{"formula": "tetragonal Fe₂Co₃Pd₅", "sg": "P4/mmm", "xc": "DFT (r2SCAN)", "largest local moment [Bohr magnetons]": 3.00, "spontaneous magnetization [T]": 1.15, "magnitude of the spin polarisation of the Fermi-level density of states [%]": 68, "energy change from FM to the most stable non-FM ordering [meV per magnetic atom]": 5}
{"formula": "monoclinic ZnFe₂O₄", "sg": "P2₁/m", "lab value": "ZnFe2O4 (Fd-3m): ordered moment 3 μB (single crystal, for Fe, 6 K, single-crystal neutron diffraction); ZnFe2O4 (spinel, Fd-3m): saturation magnetisation 0.088 T (film, nanostructure, sputtered, annealed 500 C in air, nanocrystalline, residual cation disorder, field in plane)", "xc": "r2SCAN+U", "largest local moment [Bohr magnetons]": 3.76, "spontaneous magnetization [T]": 0.00, "energy change from FM to the most stable non-FM ordering [meV per magnetic atom]": -219}
{"formula": "monoclinic MgRu₃₀Zn₄Si", "sg": "C2/m", "xc": "DFT (r2SCAN)", "remark": "the magnetic order is undecided", "largest local moment [Bohr magnetons]": 0.28, "spontaneous magnetization [T]": 0.01, "magnitude of the spin polarisation of the Fermi-level density of states [%]": 1, "energy change from FM to the most stable non-FM ordering [meV per magnetic atom]": 0.0}
{"formula": "rhombohedral MgVS₂", "sg": "R-3m", "xc": "r2SCAN+rVV10", "largest local moment [Bohr magnetons]": 2.37, "spontaneous magnetization [T]": 0.00, "energy change from FM to the most stable non-FM ordering [meV per magnetic atom]": -117}
{"formula": "triclinic CoTa₂F₁₂·2H₂O", "sg": "P-1", "xc": "r2SCAN+rVV10", "largest local moment [Bohr magnetons]": 2.59, "spontaneous magnetization [T]": 0.00, "energy change from FM to the most stable non-FM ordering [meV per magnetic atom]": -1}
{"formula": "rhombohedral Co₂(SeO₃)(TeO₃)", "sg": "R3", "xc": "r2SCAN+U+rVV10", "largest local moment [Bohr magnetons]": 2.59, "spontaneous magnetization [T]": 0.00, "energy change from FM to the most stable non-FM ordering [meV per magnetic atom]": -5}
{"formula": "Co4Al2CAs", "sg": "P4mm", "xc": "DFT (r2SCAN)", "remark": "the magnetic order is undecided", "largest local moment [Bohr magnetons]": 0.70, "spontaneous magnetization [T]": 0.16, "magnitude of the spin polarisation of the Fermi-level density of states [%]": 10, "energy change from FM to the most stable non-FM ordering [meV per magnetic atom]": 1}
{"formula": "monoclinic In₂₃TcAs₇Te₂₄Se", "sg": "Cm", "xc": "r2SCAN+rVV10", "largest local moment [Bohr magnetons]": 3.25, "spontaneous magnetization [T]": 0.00, "energy change from FM to the most stable non-FM ordering [meV per magnetic atom]": -4}
{"formula": "monoclinic Hf₃CoIrCuInSb₂", "sg": "Pm", "xc": "DFT (r2SCAN)", "largest local moment [Bohr magnetons]": 0.91, "spontaneous magnetization [T]": 0.00, "magnitude of the spin polarisation of the Fermi-level density of states [%]": 0.00, "energy change from FM to the most stable non-FM ordering [meV per magnetic atom]": -21}
{"formula": "tetragonal Mg₈MoCd₈Sn₁₅As₃₂", "sg": "P-4", "xc": "r2SCAN+rVV10", "remark": "the magnetic order is undecided", "largest local moment [Bohr magnetons]": 1.23, "spontaneous magnetization [T]": 0.01, "energy change from FM to the most stable non-FM ordering [meV per magnetic atom]": -1}
{"formula": "CuNi3O5", "sg": "Cm", "xc": "DFT (r2SCAN)", "remark": "the magnetic order is undecided", "largest local moment [Bohr magnetons]": 1.51, "spontaneous magnetization [T]": 0.04}
{"formula": "rhombohedral Ni₅O₈", "sg": "R-3m", "xc": "r2SCAN+U", "largest local moment [Bohr magnetons]": 1.67, "spontaneous magnetization [T]": 0.00, "energy change from FM to the most stable non-FM ordering [meV per magnetic atom]": -106}
{"formula": "monoclinic Nb₅S₈", "sg": "C2/m", "xc": "r2SCAN+rVV10", "remark": "the magnetic order is undecided", "largest local moment [Bohr magnetons]": 0.12, "spontaneous magnetization [T]": 0.02, "magnitude of the spin polarisation of the Fermi-level density of states [%]": 5, "energy change from FM to the most stable non-FM ordering [meV per magnetic atom]": 1}
{"formula": "monoclinic PtTa₁₆Mo₇O₄₈", "sg": "Cm", "xc": "r2SCAN+U", "remark": "the magnetic order is undecided", "largest local moment [Bohr magnetons]": 1.84, "spontaneous magnetization [T]": 0.11, "energy change from FM to the most stable non-FM ordering [meV per magnetic atom]": -4}
{"formula": "tetragonal Ca₅Ge₃H", "sg": "I4/mcm", "xc": "DFT (r2SCAN)", "largest local moment [Bohr magnetons]": 0.10, "spontaneous magnetization [T]": 0.05, "magnitude of the spin polarisation of the Fermi-level density of states [%]": 42, "energy change from FM to the most stable non-FM ordering [meV per magnetic atom]": 7}
{"formula": "Ni12In10SnBi3", "sg": "R3m", "xc": "DFT (r2SCAN)", "remark": "the magnetic order is undecided", "largest local moment [Bohr magnetons]": 0.09, "spontaneous magnetization [T]": 0.00, "magnitude of the spin polarisation of the Fermi-level density of states [%]": 6, "energy change from FM to the most stable non-FM ordering [meV per magnetic atom]": 0.0}
{"formula": "orthorhombic Cs₂MnSe₂", "sg": "Pccm", "xc": "r2SCAN+rVV10", "largest local moment [Bohr magnetons]": 4.19, "spontaneous magnetization [T]": 0.00, "energy change from FM to the most stable non-FM ordering [meV per magnetic atom]": -128}
{"formula": "tetragonal Ti₂Ni₄Pd₅Zn", "sg": "P4/mmm", "xc": "DFT (r2SCAN)", "remark": "the magnetic order is undecided", "largest local moment [Bohr magnetons]": 0.25, "spontaneous magnetization [T]": 0.06, "magnitude of the spin polarisation of the Fermi-level density of states [%]": 58, "energy change from FM to the most stable non-FM ordering [meV per magnetic atom]": 1}
{"formula": "rhombohedral CoCr₃Cl₁₂", "sg": "R-3", "xc": "r2SCAN+U+rVV10", "remark": "the magnetic order is undecided", "largest local moment [Bohr magnetons]": 2.73, "spontaneous magnetization [T]": 0.30, "energy change from FM to the most stable non-FM ordering [meV per magnetic atom]": 0.0}
{"formula": "4Hb-TaSe₂", "sg": "P6₃/mmc", "xc": "r2SCAN+D4", "remark": "the magnetic order is undecided", "largest local moment [Bohr magnetons]": 0.35, "spontaneous magnetization [T]": 0.00, "magnitude of the spin polarisation of the Fermi-level density of states [%]": 0.00}
{"formula": "TlBi7Ga15IrO36", "sg": "P1", "xc": "r2SCANh", "remark": "the magnetic order is undecided", "largest local moment [Bohr magnetons]": 0.48, "spontaneous magnetization [T]": 0.03}
{"formula": "rhombohedral CaCu₃Pt₃O₈", "sg": "R3", "xc": "DFT (r2SCAN)", "largest local moment [Bohr magnetons]": 0.33, "spontaneous magnetization [T]": 0.00, "magnitude of the spin polarisation of the Fermi-level density of states [%]": 0.00, "energy change from FM to the most stable non-FM ordering [meV per magnetic atom]": -4}
{"formula": "monoclinic CrNbSe₅", "sg": "P2₁/m", "xc": "r2SCAN+rVV10", "remark": "the magnetic order is undecided", "largest local moment [Bohr magnetons]": 2.81, "spontaneous magnetization [T]": 0.22, "magnitude of the spin polarisation of the Fermi-level density of states [%]": 26, "energy change from FM to the most stable non-FM ordering [meV per magnetic atom]": 1}
{"formula": "FeTa2O6", "sg": "P42/mnm", "lab value": "ordered moment 4.08 μB (for Fe)", "xc": "r2SCAN+U", "largest local moment [Bohr magnetons]": 3.49, "spontaneous magnetization [T]": 0.00, "energy change from FM to the most stable non-FM ordering [meV per magnetic atom]": -2}
{"formula": "cubic CrTi₃N₄", "sg": "Pm-3m", "xc": "DFT (r2SCAN)", "largest local moment [Bohr magnetons]": 2.29, "spontaneous magnetization [T]": 0.37, "magnitude of the spin polarisation of the Fermi-level density of states [%]": 5, "energy change from FM to the most stable non-FM ordering [meV per magnetic atom]": 34}
{"formula": "triclinic MoGa₆Al₇Sb₆As₇O", "sg": "P1", "xc": "r2SCAN+rVV10", "remark": "the magnetic order is undecided", "largest local moment [Bohr magnetons]": 2.45, "spontaneous magnetization [T]": 0.07, "energy change from FM to the most stable non-FM ordering [meV per magnetic atom]": -0.6}
{"formula": "cubic Fe₃Pt", "sg": "Pm-3n", "lab value": "Fe0.75Pt0.25 (Pm-3m): saturation moment per atom 2.15 μB; Fe3Pt (Cu3Au type, Pm-3m): ordered moment 2.7 μB (for Fe, 4.2 K, atomically ordered)", "xc": "BEEF-vdW", "largest local moment [Bohr magnetons]": 2.86, "spontaneous magnetization [T]": 1.92, "magnitude of the spin polarisation of the Fermi-level density of states [%]": 69, "energy change from FM to the most stable non-FM ordering [meV per magnetic atom]": 180}
{"formula": "triclinic Cu₂TaO₄", "sg": "P-1", "xc": "r2SCAN+U+rVV10", "largest local moment [Bohr magnetons]": 0.68, "spontaneous magnetization [T]": 0.00, "energy change from FM to the most stable non-FM ordering [meV per magnetic atom]": -6.7}
{"formula": "orthorhombic Gd₇Ti₅O₂₀", "sg": "Pmc2₁", "xc": "DFT (r2SCAN)", "remark": "the magnetic order is undecided", "largest local moment [Bohr magnetons]": 6.86, "spontaneous magnetization [T]": 0.00, "energy change from FM to the most stable non-FM ordering [meV per magnetic atom]": -3}
{"formula": "monoclinic Nb₈Mo₂Co₂Pt₃", "sg": "Pm", "xc": "DFT (r2SCAN)", "largest local moment [Bohr magnetons]": 1.65, "spontaneous magnetization [T]": 0.00, "magnitude of the spin polarisation of the Fermi-level density of states [%]": 0.00, "energy change from FM to the most stable non-FM ordering [meV per magnetic atom]": -12}
{"formula": "trigonal Mn₂Ru₃Sn", "sg": "P-3m1", "xc": "DFT (r2SCAN)", "largest local moment [Bohr magnetons]": 3.56, "spontaneous magnetization [T]": 0.00, "magnitude of the spin polarisation of the Fermi-level density of states [%]": 0.00, "energy change from FM to the most stable non-FM ordering [meV per magnetic atom]": -13}
{"formula": "tetragonal CoZrSe", "sg": "P4/nmm", "xc": "r2SCAN+rVV10", "remark": "the magnetic order is undecided", "largest local moment [Bohr magnetons]": 1.65, "spontaneous magnetization [T]": 0.20, "magnitude of the spin polarisation of the Fermi-level density of states [%]": 17, "energy change from FM to the most stable non-FM ordering [meV per magnetic atom]": 0.0}